Computed values

formula, space group, case, method, remark, result, experimental value
B1 ZnO, -, -, PET-OMAD-S (machine-learned potential), -, volume 9.7 Å³/atom, "ZnO (P63mc): volume 11.90 Å³/atom (293 K, diffraction)"
tetragonal RuRh2CoAl4, P4mm, -0.75% equibiaxial strain in (001), PBE, -, "density of states within about 0.2 eV of the Fermi level 0.303 states/eV per atom; energy relative to the unstrained cell 1.477 meV/atom; mean in-plane stress, positive in tension -2.718 GPa", -
B8NAs4Sb3, P3m1, -, PET-OMAD-S (machine-learned potential), -, volume 14.3 Å³/atom, -
α-WC, -, -, LAK, -, "density of states within about 0.2 eV of the Fermi level 0.101 states/eV per atom; Drude plasma energy (mean over directions) 2.725 eV; Drude plasma energy (in the basal plane) 2.631 eV; Drude plasma energy (along c) 2.904 eV; resistivity times mean free path, ρλ (mean over directions) 39.30 10⁻¹⁶ Ω m²; resistivity times mean free path, ρλ (in the basal plane) 40.65 10⁻¹⁶ Ω m²", -
rhombohedral ordered InP0.5Sb0.5, R3m, -, PBEsol, -, shear modulus (Hill average) 23.11 GPa; Young's modulus (Hill average) 60.27 GPa; elastic constant C11 84.93 GPa; elastic constant C12 37.22 GPa; elastic constant C13 30.14 GPa; elastic constant C33 96.68 GPa, -
galena (PbS), Fm-3m, -, LDA, -, volume 24.5 Å³/atom, "volume 25.86 Å³/atom (120 K, diffraction)"
AlB2-type HfB2, P6/mmm, -, r2SCAN, -, volume 9.9 Å³/atom, volume 9.90 Å³/atom (diffraction)
MoW3Se6Te2, -, "sheet, -1% uniaxial strain in its plane, at right angles to a shortest lattice vector", HSE06@PBE, -, calculated band gap 1.82 eV, -
trigonal Mg3Zn2CdTe6, P31m, -, PBEsol, -, energy of formation -0.59 eV/atom, -
In3Cu5O4, P2, -, r2SCAN, -, volume 16.5 Å³/atom, -
monoclinic Pt4TiSi3, Pm, -, PBEsol, -, density of states within about 0.2 eV of the Fermi level 0.354 states/eV per atom, -
rock-salt SrTe, -, +1.6% equibiaxial strain in (001), PBEsol+SOC, -, calculated band gap 1.35 eV, unstrained SrTe (Fm-3m): smallest direct gap 3.6 eV (optical spectroscopy)
rhombohedral Al2NP, R3m, +1.5% equibiaxial strain in (0001), MACE-MPA-0 (machine-learned potential), -, volume 15.5 Å³/atom, -
orthorhombic ZnSnCTe, I212121, +1% equibiaxial strain in (001), PBE, -, longest distance from Sn to its first shell of neighbours 2.239 Å; strain normal to the (001) plane -0.860 %, -
rhombohedral InGa2Al2Sb5, R3m, -2% equibiaxial strain in (0001), PBE, -, lattice constant a 4.369 Å; lattice constant c 55.21 Å; density 5.006 g/cm³; mean distance to the nearest neighbour 2.690 Å; shortest distance from Al to its first shell of neighbours 2.682 Å; longest distance from Al to its first shell of neighbours 2.701 Å, -
cubic SrF2, Fm-3m, -, HSE06@PBE, -, calculated smallest direct gap 9.207 eV, -
Ca3BN2Br3, R32, -, r2SCAN, -, volume 24.7 Å³/atom, -
tetragonal PbTiO3, P4mm, -2.4% equibiaxial strain in (100), PBE, without LO-TO splitting, top optical phonon 738 cm-1, "unstrained PbTiO3 (tetragonal, P4mm): highest zone-centre phonon 794 cm⁻¹ (single crystal, A1(LO3) mode, Raman)"
monoclinic AgAsO2, C2, +1.5% axial strain along [001] at fixed cross-section, HSE06@PBE, -, calculated band gap 3.57 eV, -
monoclinic Pt2Co2SiGe3, Pm, -, r2SCAN, -, volume 14.3 Å³/atom, -
rhombohedral ScAlO3, R3, -, rigid-ion Morse (force field), -, volume 10.1 Å³/atom, "ScAlO3 (Pnma): volume 9.30 Å³/atom (283 K, diffraction)"
hexagonal BeSc2P2Te, P-6m2, -, PET-OMat-S (machine-learned potential), -, energy of formation -0.80 eV/atom, -
tetragonal RuIr, P4/mmm, -, MACE-MPA-0 (machine-learned potential), -, energy of formation -0.02 eV/atom, -
Te-I, -, "biaxially strained by +2% in the (0001) plane, cell otherwise fixed", GW (G0W0@PBE), -, calculated band gap 0.59 eV, unstrained Te (P3121): band gap 0.32 eV (298 K)